Computed values

In₂Ga₄PAs₅ (P3m1)
functional: r2SCAN meta-GGA
formation energy: -0.40 eV per atom

CaLaNi₂Si₄ (Amm2), +1% equibiaxial strain in (100)
functional: SevenNet-l3i5 (machine-learned potential)
frequency of the lowest Γ-point optical mode (negative values denote imaginary frequencies): 73.73 cm-1

VSnS₃Se (P3m1)
functional: rVV10+SOC
net magnetic moment μ: 0.17 μ_B/atom

HfTaNi₄Si₄ (Cmmm), at 5 GPa
functional: r2SCAN meta-GGA
maximum first-shell Ta–neighbour separation r_max: 3.027 angstrom
ΔV/V: -2.324 %

Ti₂PdSi₂ (P4/mbm)
functional: DFT (PBEsol)
remark: doubtful
intrinsic resistivity at 300 K: 58.9 μΩ-cm

TiTa₂C₃ (Immm), constrained to the HfTa₂C₃ lattice
functional: HSE06 hybrid DFT
N(E) within ~0.2 eV of E_F: 0.264 states/eV per atom

KAuSe₂ (P4/mbm), -1% equibiaxial strain in (100)
functional: HISS
remark: without LO-TO splitting
ω_max(Γ): 247 cm-1
experiment: unstrained KAuSe2 (P4/mbm): highest zone-centre phonon = 231 cm⁻¹ (far-infrared absorption)

BeMgCd₂Te₄ (P4̄2m), -1.6% equibiaxial strain in (001)
functional: DFT (PBEsol)
E_strain: 2.494 meV per atom
average in-plane stress (tensile positive): -0.830 GPa

Zn₇SeS₅Te (Cm)
functional: HSE06 hybrid DFT
theoretical energy gap: 1.96 eV

Mg₂NiAl₃ (P6₃/mmc)
functional: DFT (PBEsol)
c33: 181.5 GPa
c44: 49.00 GPa
Poisson's ratio from the Hill-averaged bulk and shear moduli: 0.257
isotropic aggregate V_P: 6.894 km s⁻¹
v_t (polycrystal): 3.945 km s⁻¹
θ_D from elastic constants: 516.4 K

SnBi₃ (Pmm2)
functional: DFT-LDA
N(E) within ~0.2 eV of E_F: 0.589 states/eV per atom

RhGeO₄ (Cmmm), uniaxial strain ε = -1% along [010]
functional: HSE06 hybrid DFT
remark: without LO-TO splitting
ω_max(Γ): 860 cm-1

rhombohedral tetraaluminium tricarbide (R3̄m)
functional: DD-r2SCANH
theoretical energy gap: 2.42 eV
experiment: band gap = 2.3 eV (single crystal, optical absorption)

Hf2CSb (R-3m)
functional: PET-OMat-S (machine-learned potential)
remark: without LO-TO splitting
ω_max(Γ): 571 cm-1

SrRhAl₆ (P4/mmm)
functional: DFT (PBEsol)
frequency of the lowest Γ-point optical mode (negative values denote imaginary frequencies): 95.16 cm-1
phonon-induced electrical resistivity parallel to the basal plane at 300 K: 11.08 μΩ-cm
phonon contribution to the c-axis resistivity at 300 K: 21.86 μΩ-cm
λ: 0.314
electron MFP at 300 K: 11.60 nm

Ge₂SiN₄ (Imma), under biaxial strain of -2.25% in the (001) plane, other dimensions fixed
functional: r2SCAN meta-GGA
E_strain: 19.60 meV per atom
average in-plane stress (tensile positive): -15.79 GPa

Pb₃GeSe₄ (P4/mmm)
functional: PET-OMat-S (machine-learned potential)
volume per atom: 28.4 Å³/atom

Pb₂AlTaO₆ (Fm3̄m), at 3 GPa
functional: HSE06 hybrid DFT
lattice parameter a: 7.798 angstrom
ρ: 10.06 g/cm3
average nearest-neighbor distance ⟨d_NN⟩: 2.092 angstrom
shortest Pb–neighbor distance in the first coordination shell: 2.757 angstrom
maximum first-shell Pb–neighbour separation r_max: 2.757 angstrom
ΔV/V: -1.500 %

CsGaPH (P3m1)
functional: HSE06 hybrid DFT
volume per atom: 23.2 Å³/atom

Be5CdTe6 (P31m)
functional: rMS-RPBEl
hole eff. mass (directional harmonic avg.): 0.347 m_e

Zr₃HfN₄ (Pmm2)
functional: DFT (PBEsol)
volume per atom: 11.7 Å³/atom

MgAg4P2 (P42/mnm)
functional: PET-OMAD-S (machine-learned potential)
frequency of the lowest Γ-point optical mode (negative values denote imaginary frequencies): -52.32 cm-1

CaY₂SnO₆ (R3), +4.5% equibiaxial strain in (101̄0)
functional: DFT (PBEsol)
frequency of the lowest Γ-point optical mode (negative values denote imaginary frequencies): 129.5 cm-1

Sn₇Se₂Te₅ (C2/m)
functional: rVV10
remark: doubtful: it includes the strain energy of another functional's geometry
formation energy: -0.32 eV per atom

TaNb₃CN₃ (P3m1)
functional: DFT (PBEsol)
remark: without LO-TO splitting
ω_max(Γ): 690 cm-1

Na2CdSe2 (P3m1)
functional: BLYP
remark: doubtful: it includes the strain energy of another functional's geometry
formation energy: -1.05 eV per atom

Sn₄Ge₇C (P3m1)
functional: PET-OMat-S (machine-learned potential)
c44: 21.46 GPa
Poisson's ratio from the Hill-averaged bulk and shear moduli: 0.310
calculated Vickers hardness (empirical relation): 3.120 GPa
isotropic aggregate V_P: 3.756 km s⁻¹
v_t (polycrystal): 1.972 km s⁻¹
θ_D from elastic constants: 221.9 K

AgBS₂ (I4̄2d)
functional: PET-OMat-S+D3(BJ) (machine-learned potential)
remark: without LO-TO splitting
ω_max(Γ): 651 cm-1

rock-salt indium monoarsenide (Fm3̄m), +1% equibiaxial strain in (001)
functional: vdW-DF3-opt2
volume per atom: 23.7 Å³/atom
experiment: unstrained InAs (F-43m): volume = 27.79 Å³/atom (diffraction)

Pd₄SiGe (Imma)
functional: HSE06 hybrid DFT
formation energy: -0.73 eV per atom

Mg₂SnGe₂O₈ (C2/m)
functional: PBEsol+D3(BJ)
remark: doubtful: it includes the strain energy of another functional's geometry
formation energy: -2.14 eV per atom

HfTaSi (Ima2)
functional: DFT (PBEsol)
N(E) within ~0.2 eV of E_F: 0.532 states/eV per atom
Voigt–Reuss–Hill shear modulus: 123.5 GPa
VRH Young's modulus: 303.0 GPa
Drude ħω_p (rms average over x, y and z): 3.998 eV
(ρλ)_avg over directions: 13.75 10⁻¹⁶ Ω m²
structural energy difference relative to the P4/nmm form: 3.93 meV per atom